First-principles data

## cobaltite (cobalt sulfarsenide)
r²SCAN results
atomic volume: 14.3 Å³/atom
lab value: volume = 14.51 Å³/atom (diffraction)

## tetragonal CIrLu (P4_2/mmc)
rev-vdW-DF2 results
atomic volume: 15.4 Å³/atom

## trigonal Cu2Mg2SSe2 (P3m1)
HSEsol results
atomic volume: 17.6 Å³/atom

## CH4O3Se (P-1)
r2SCAN+rVV10 results
atomic volume: 10.8 Å³/atom

## orthorhombic rubidium calcium bromide (Pnma)
PBE results
atomic volume: 36.3 Å³/atom

## orthorhombic lutetium oxychloride (Pmmn)
r2SCAN+rVV10 results
atomic volume: 20.6 Å³/atom

## trigonal Cl6LiMnRu (P312)
r2SCAN+U+rVV10 results
atomic volume: 20.9 Å³/atom

## orthorhombic barium tungstate (Cmc2_1)
r²SCAN results
atomic volume: 14.4 Å³/atom